Calculated properties

TiZrBa2O6 (No. 123), (110) biaxial strain, ε∥ = -1.5%, ε⊥ = 0
functional: PBE
calculated minimum vertical band gap: 2.382 eV

Mg3Zn2CdO6 (Pm), -2.4% uniaxial strain along [010], other dimensions held
functional: PBEsol
calculated minimum vertical band gap: 1.108 eV

MgSnO2 (No. 39)
functional: HSE06@PBE
calculated minimum vertical band gap: 2.541 eV

Al5CuSe8 (No. 216)
functional: HSE06
calculated minimum vertical band gap: 1.677 eV

Ti2ZnMgO6 (No. 146), under biaxial strain of +1% in the (0001) plane
functional: PBE+U
calculated minimum vertical band gap: 3.844 eV

tetragonal GeO2, under biaxial strain of -1% in the (001) plane
functional: HSE06
calculated minimum vertical band gap: 3.294 eV
expt.: unstrained GeO2 (rutile, P42/mnm): band gap 4.6 eV (single crystal, spectroscopic ellipsometry)

MgGeN2 (No. 156), under biaxial strain of +1% in the (0001) plane
functional: HSE03
calculated minimum vertical band gap: 0.885 eV
expt.: MgGeN2 (Pna21): band gap 4.28 eV (film, optical transmittance)

TiO2 (No. 137)
functional: HSE06
calculated minimum vertical band gap: 4.048 eV
expt.: TiO2 (anatase, I41/amd): smallest direct gap 3.98 eV (experiment quoted from earlier work)